CHGNet 0.3.0 (machine-learned potential) run on face-centered cubic silver finished: average volume per atom = 18.0 Å^3/atom; vs experimental value: volume = 16.87 Å³/atom (diffraction)
DFT-PBEsol run on rock salt zinc oxide (Fm3̄m) finished: lattice parameter along the a axis = 4.274 Å, crystal density = 6.923 g cm⁻³, average nearest-neighbor distance ⟨d_NN⟩ = 2.137 Å, shortest nearest-neighbor distance = 2.137 Å; vs experimental value: a = 4.275 Å (rocksalt, powder, 298 K, quenched to 1 bar, X-ray diffraction), density = 6.91 g/cm³ (rock salt)
DFT-PBEsol run on monoclinic ordered Al₁.₅In₄.₅S₇ (Pm) (remark: doubtful: the cell and its end members may not have kept one structure) finished: excess enthalpy over a mechanical mixture of P21/m In₆S₇ and P21/m Al₆S₇ = 10.83 meV/atom
HSE06@PBE run on trigonal CdMgSSe (P3m1), (112̄0) facet, 4.2 Å film finished: electron affinity (EA) = 3.32 eV
DFT (LDA) run on orthorhombic Ga₂InAs₃ (Imm2), (010) facet, 12.2 Å film finished: average nearest-neighbor distance ⟨d_NN⟩ = 2.453 Å, film thickness (nucleus to nucleus) = 10.86 Å, shortest nearest-neighbor distance = 2.415 Å
PBE0@PBE run on orthorhombic Hf₂MgO₅ (Cmcm), (001) facet, 15.7 Å film finished: IP = 7.11 eV
DFT-PBEsol run on BaSi (Cmcm), (001) surface, 4.1 Å film finished: DOS at E_F = 1.043 states/eV per atom
r²SCAN+D3(BJ)-ATM run on tetragonal SnHfCaBaO₆ (I4̄) finished: computed electronic band gap = 4.87 eV